First-principles data

According to r2SCAN, CaInZnSi2 [I-4m2, #119] has a V/N of 20.9 Å³/atom.

According to HSE06@PBE, an atomically thin sheet of InGa2TeSe2 (+1% in-plane uniaxial strain perpendicular to the shortest lattice vector) (remark: doubtful) has an E_vac − E_VBM of 5.62 eV.

According to r2SCAN, BaAg2CuF8 [I-4, #82] (at 15 GPa) (remark: doubtful: two programs disagree under PBEsol) has a d_min(F–first shell) of 1.883 Å and a longest F–neighbour distance in the first coordination sphere of 1.921 Å.

At the HSE06 level, BaNiO2 [P3121, #152] shows a formation energy per atom of -2.04 eV/atom.

According to RPA@r²SCAN, Li2CdSi [F-43m, #216] has a formation energy per atom of -0.21 eV/atom.

At the MACE-MPA-0 (machine-learned potential) level, Hg5Cu3 [P4/mmm, #123] (remark: without LO-TO splitting) shows a highest optical phonon frequency at Γ of 130 cm-1.

According to r2SCAN, ScHf3C2Te2 [P3m1, #156] has a formation energy per atom of -1.01 eV/atom.

According to revTPSS, Ti4PdCu [Cmmm, #65] (remark: doubtful: it includes the strain energy of another functional's geometry) has a total-energy difference E − E_P4/mmm of 4.12 meV/atom.

At the r2SCAN level, Y2Co5P2 [P4/mmm] (-1.5% biaxial strain in the (001) plane) shows a density of states N(E) averaged over approximately E_F ± 0.2 eV of 0.430 states/eV per atom, a spin polarisation in the vicinity of the Fermi level of 6.45 % and a largest atomic spin magnetic moment of 1.323 μ_B.

According to EAM (force field), TaTiCo3Cu [R3m, #160] ([0001] axis strained by +2.4%, remaining dimensions unchanged) has a ΔE vs. the undeformed cell of 6.019 meV/atom and a uniaxial normal stress (compression negative) of 5.928 GPa.

According to PBEsol, Nb2CoIrNi8 [P-4m2, #115] (uniaxial strain ∥ [100]: +1.6%) has a density of states N(E) averaged over approximately E_F ± 0.4 eV of 1.101 states/eV per atom, a spin polarisation in the vicinity of the Fermi level of -27.63 %, a largest atomic spin magnetic moment of 1.458 μ_B, a ΔE vs. the undeformed cell of 2.780 meV/atom and a uniaxial normal stress (compression negative) of 4.876 GPa.

Measurements on C10H8 (P21/c) find an optical gap of 3.9 eV (lowest singlet exciton). At the TASK level, C10H8 [P21/c, #14] shows a calculated direct gap E_g,dir of 3.744 eV.